Simulation summary

BLYP run on ReCl3 (space group R-3m, no. 166) (remark: it relaxed far from the starting structure) finished: cell length a = 10.637 Å, c lattice constant = 40.261 Å [expt.: a = 10.33, c = 20.36 Å (diffraction)]